| crystal | space group | system | method | remark | cell length a [Å] | unit-cell parameter c [Å] | mean nearest-neighbour (NN) spacing [Å] | minimum distance from Pd to its nearest neighbors [Å] | experimental value |
|---|---|---|---|---|---|---|---|---|---|
| YbPdAs | P$\bar{6}$2m, no. 189 | at a pressure of 6 GPa | DFT (r2SCAN) | doubtful: two programs disagree under PBEsol | 6.701 | 4.129 | 2.680 | 2.597 | YbPdAs (hexagonal ZrNiAl-type, P-62m) at ambient pressure: a = 7.002, c = 3.914 Å (300 K, powder neutron diffraction) |